Computed values

Task: estimate the DFT (PBEsol) result for Sr3Cu2AgZn3 (space group P-62c, hexagonal).
Answer: V/N 22.2 Å³/atom

Q: What does DFT (r2SCAN) give for Au3In3Sn (space group R-3, rhombohedral)?
A: The V/N is 24.2 Å³/atom.

Task: estimate the BLYP result for ZrRh (space group Cmcm, orthorhombic).
Answer: V/N 19.1 Å³/atom
Experiment gives ZrRh (Pm-3m) a volume of 17.24 Å³/atom (diffraction).

Task: estimate the DFT (r2SCAN) result for Rh2Pd13 (space group P-1, triclinic).
Answer: V/N 14.9 Å³/atom

Q: What does DFT (r2SCAN) give for NbPt4Pd2 (space group C2/m, monoclinic)?
A: The V/N is 15.3 Å³/atom.

Task: estimate the DFT (PBEsol) result for WFe3Si2 (space group P4/mmm, tetragonal).
Answer: V/N 11.1 Å³/atom

Task: estimate the MACE-MPA-0 (machine-learned potential) result for SrAs3 (space group C2/m, monoclinic).
Answer: V/N 25.5 Å³/atom

Q: What does MACE-MPA-0 (machine-learned potential) give for VW2Cr3 (space group P4/mmm)?
A: The V/N is 13.5 Å³/atom.

Q: What does r2SCAN+D3(BJ)-ATM give for ZrTaN3 (space group Pnma, orthorhombic)?
A: The V/N is 10.7 Å³/atom.

Q: What does PET-OMat-S (machine-learned potential) give for MnPd4 (space group I4/m, tetragonal) (remark: not the ground state)?
A: The V/N is 15.2 Å³/atom.

Task: estimate the DFT (r2SCAN) result for Pt6GaAl (space group P4/mmm, tetragonal).
Answer: V/N 14.8 Å³/atom

Q: What does HISS give for Ru6Ge2Si (space group P-62m, hexagonal)?
A: The V/N is 13.1 Å³/atom.

Task: estimate the r2SCAN+rVV10 result for Mn2GeI6 (space group P-31m, trigonal) (remark: not the ground state).
Answer: V/N 34.2 Å³/atom

Q: What does rev-vdW-DF2 give for WMo2Se4Te2 (space group Cm)?
A: The V/N is 22.2 Å³/atom.

Q: What does hybrid DFT (HSE06) give for In2ZrF6 (space group C2/m)?
A: The V/N is 21.2 Å³/atom.

Task: estimate the PBEsol+SOC result for BaPdAs (space group P-6m2, hexagonal).
Answer: V/N 25.3 Å³/atom

Task: estimate the DFT (PBEsol) result for Sr4Ca4SiGe3 (space group I4mm, tetragonal).
Answer: V/N 30.5 Å³/atom

Q: What does PET-OMAD-S (machine-learned potential) give for BaCaSc8Ga10 (space group I4/mmm, tetragonal)?
A: The V/N is 19.8 Å³/atom.

Task: estimate the DFT-LDA result for RbAgS3 (space group C2/c).
Answer: V/N 23.9 Å³/atom

Task: estimate the optPBE-vdW result for FeSi2 (space group P42/mnm, tetragonal).
Answer: V/N 15.1 Å³/atom
Experiment gives FeSi2 (P4/mmm) a volume of 12.88 Å³/atom (diffraction).

Q: What does DFT (r2SCAN) give for Mo8Rh4AlNi3 (space group I4/mmm, tetragonal)?
A: The V/N is 14.0 Å³/atom.

Task: estimate the hybrid DFT (HSE06) result for Cd2SeTe (space group Cm, monoclinic).
Answer: V/N 32.1 Å³/atom

Q: What does DFT (r2SCAN) give for BaPdRhCd (space group Pmn21)?
A: The V/N is 25.6 Å³/atom.

Task: estimate the HSE06+D3(BJ) result for At2Br5Cl (space group Cm, monoclinic) (remark: doubtful: it relaxed to a cell whose proportions differ from the given one's by over 8%).
Answer: V/N 34.3 Å³/atom

Q: What does PET-OMat-S (machine-learned potential) give for MnFe2Ni2 (space group R-3m)?
A: The V/N is 11.4 Å³/atom.

Q: What does DFT (PBEsol) give for MgHfO3 (space group R-3)?
A: The V/N is 11.4 Å³/atom.

Task: estimate the DFT (r2SCAN) result for SrCaAg6 (space group Pmm2, orthorhombic).
Answer: V/N 22.9 Å³/atom

Task: estimate the r2SCAN+D4 result for Cu7Al3 (space group C2/m, monoclinic).
Answer: V/N 12.1 Å³/atom

Task: estimate the DFT (r2SCAN) result for KTlSe2 (space group I4/mcm).
Answer: V/N 29.6 Å³/atom

Task: estimate the DFT (PBEsol) result for zinc-blende BePo (space group F-43m).
Answer: V/N 24.6 Å³/atom

Task: estimate the DFT (PBEsol) result for Ta4Mo (space group I4/m, tetragonal).
Answer: V/N 17.1 Å³/atom

Q: What does PET-OMat-S (machine-learned potential) give for Hf5ZrB3N2 (space group P1, triclinic)?
A: The V/N is 14.3 Å³/atom.